DFT results

- HgCdSTe in P3m1: DFT (PBEsol) V/N 29.6 A^3/atom
- ordered Cd0.25Zn0.75O in P3m1: r²SCAN+D3(BJ) V/N 12.7 A^3/atom
- MgZn4Se2Te3 in R3m: DFT (PBEsol) ΔH_f -0.55 eV atom⁻¹
- V2MoTe6 in C2/m, under uniaxial strain of -2.25% in the [010] direction, other dimensions fixed: r²SCAN+D3(BJ) lowest optical-branch frequency at the BZ center (negative for an imaginary mode) 56.71 cm⁻¹
- Pt4NiPd3Si4 in I-42m: HSE06 hybrid DFT V/N 14.0 A^3/atom
- Nb6CN5 in P-31m: PET-MAD-S 1.6 (machine-learned potential) ΔH_f -1.23 eV atom⁻¹
- copper germanium telluride in Imm2: DFT (PBEsol) V/N 26.2 A^3/atom
- AgSiP in R3m: DFT-LDA V/N 19.6 A^3/atom
- AgGaSi5 in P4/mmm: r2SCAN meta-GGA electronic density of states near the Fermi level (within about 0.2 eV) 0.340 states/eV per atom
- MgZr4Ag in P4/mmm: DFT (PBEsol) ΔH_f -0.06 eV atom⁻¹
- Zn2SnGeO6 in R3: r²SCAN+rVV10 harmonic mean of the directional hole effective masses 2.204 m₀
- TaRhPt in Imm2: AM05 V/N 15.1 A^3/atom
- La2Y2PSbBi2 in P2/m, -1.2% (100) biaxial strain: r2SCAN meta-GGA lowest optical-branch frequency at the BZ center (negative for an imaginary mode) 55.56 cm⁻¹
- HfTi2Te6 in P-31m: HSE06+D3(BJ) V/N 25.8 A^3/atom
- MgInF6 in Fm-3m: DFT (PBEsol) electronic density of states near the Fermi level (within about 0.2 eV) 1.288 states/eV per atom, polycrystalline shear modulus in the Voigt-Reuss-Hill approximation 22.02 GPa, aggregate Young's modulus Y (VRH) 59.65 GPa, C11 158.1 GPa, C12 23.46 GPa, C44 7.98 GPa
- Zr2Ni2Sn in Cmmm: PBEsol+DMFT largest lasting magnetic moment of any d shell in the paramagnetic regime 0.039 μB, maximum instantaneous local moment of a d shell 1.037 μB, quasiparticle mass enhancement 1.093
- ThSi2-type barium digermanide: DFT-LDA electronic density of states near the Fermi level (within about 0.2 eV) 0.377 states/eV per atom
- SrCa2NSb in P4/mmm: r2SCAN meta-GGA ΔH_f -1.22 eV atom⁻¹
- Sc4Zn3CuSn4 in Imm2: PET-OMAD-S (machine-learned potential) (remark: without LO-TO splitting) ω_max(Γ) 246 cm⁻¹
- CuAu-ordered CuInS2 in P-4m2, -0.5% biaxial strain in the (001) plane: DFT-LDA theoretical band gap 0.20 eV; vs measured: unstrained CuInS2 (I-42d): band gap 1.56 eV (powder, optical transmission)
- Mg2InN in P6_3/mmc: PET-MAD-S 1.6 (machine-learned potential) lowest optical-branch frequency at the BZ center (negative for an imaginary mode) 38.66 cm⁻¹
- Ca2GeI6 in R-3m: PET-OMAD-S+D3(BJ) (machine-learned potential) ΔH_f -1.55 eV atom⁻¹
- Mg2Zn2SO3 in Cm: DFT (PBEsol) V/N 13.6 A^3/atom
- HfPdAl2 in P4/mmm, keeping the HfPdGa2 lattice: N12 lowest optical-branch frequency at the BZ center (negative for an imaginary mode) 138.4 cm⁻¹
- L21 TiFe2Ga: DFT (PBEsol) lattice constant a 5.752 angstrom, density 8.004 g/cm³, nearest-neighbor distance averaged over all atoms 2.490 angstrom, average nearest-neighbor distance around Ga (CN = 8) 2.491 angstrom; vs measured: a = 5.854 Å (diffraction)
- CaIn2Ga2 in P-3m1: optB88-vdW theoretical band gap 0.00 eV
- BaPb2N2 in P-3m1: HSE06 hybrid DFT theoretical minimum direct band gap 1.015 eV
- Sc2IrPd in P4/mmm: rev-vdW-DF2 electronic density of states near the Fermi level (within about 0.2 eV) 0.518 states/eV per atom, mean Fermi velocity ⟨v_F⟩ 5.242 10⁵ m/s
- TiW5Al2C4 in P3m1: r²SCAN+rVV10 electronic density of states near the Fermi level (within about 0.4 eV) 0.575 states/eV per atom
- Bi3SbGe2O10 in P1: r²SCAN+D3(BJ) relative permittivity ε_r (electronic contribution, averaged over directions) 4.732, directionally averaged long-wavelength refractive index 2.175
- Mg2AsN3 in Cmc2_1: PET-OMat-S (machine-learned potential) ΔH_f -0.53 eV atom⁻¹
- Pb2Nb2O7 in C2/m: DD-r²SCANH+SOC theoretical band gap 4.24 eV